Ba3TlN3 (P6_3/m, No. 176) | DFT-r2SCAN | density 6.41 g/cm³ | energy above competing phases 292 meV/atom | cohesive energy 3.55 eV/atom
Ti2MgCa4N6 (C2/m, No. 12) | DFT-r2SCAN | density 3.06 g/cm³ | cohesive energy 5.04 eV/atom
Ca3O2 (P-3m1) | r2SCAN+rVV10 | magnetic moment 0.00 μB per atom
CaGe3Te4 (R3m) | r2SCAN+rVV10 | density-of-states mass of the electrons 0.48 mₑ | electron mass in the lightest direction 0.15 mₑ | electron mass in the heaviest direction 0.42 mₑ | electrons' distance to the next band at their edge 0.00 eV | density-of-states mass of the holes 2.80 mₑ | hole mass in the lightest direction 0.44 mₑ
BaCd2 (Imma) | r2SCAN+rVV10 | width of the hyperbolic range of photon energy 0.00 eV | chroma C* 6 | lightness L* 82 | redness a* -2 | yellowness b* 6 | least plasma energy over polarisations 2.72 eV
ZrO2 (P42/nmc) | r2SCAN+rVV10 | magnetic moment 0.00 μB per atom
Na2PdCl5 (P-1) | r2SCAN+rVV10 | density 2.92 g/cm³ | energy above competing phases 33 meV/atom | cohesive energy 3.04 eV/atom
Hg4As2BrCl (Pmma, No. 51) | r2SCAN+rVV10 | electron effective mass 0.11 electron masses
AlGaMg (I4_1/amd, No. 141) | r2SCAN, from the optical spectrum | plasma energy of the free electrons 8.44 eV
InCu3Pt4 (Im-3m, No. 229) | DFT-r2SCAN | volume 14.4 Å³ per atom
α-CsCl (Pm-3m, No. 221) | r2SCAN+rVV10 | volume 34.1 Å³ per atom; vs lab value: volume 34.84 Å³/atom (diffraction)
SeO2 (P2_12_12_1, No. 19) | DFT-HSE06 | calculated band gap 4.36 eV
Mn4Se3S (R-3m, No. 166) | DFT-HSE06 | calculated least direct gap 2.98 eV
TlKTe3 (C2/c, No. 15), gap: own, wavelength: 2000, thickness: 500 | r2SCAN+rVV10 | calculated height of the onset of absorption above the band gap 0.28 eV | calculated Kane energy of the transition across the least direct gap 0.04 eV | spread of the onset of absorption between polarisations 0.08 eV | absorption coefficient at 2000 nm 0.00 per μm | limiting solar efficiency of a film 500 nm thick 23.7 % | refractive index at 2000 nm 4.20
ThHg (Pm-3m) | r2SCAN+rVV10 | magnetic moment 0.00 μB per atom
α-cristobalite GeO2 (P4_12_12, No. 92) | DFT-r2SCAN | static dielectric constant 5.3; vs lab value: GeO2 (P42/mnm): static permittivity 14.5 (single crystal, in the basal plane, infrared reflectance)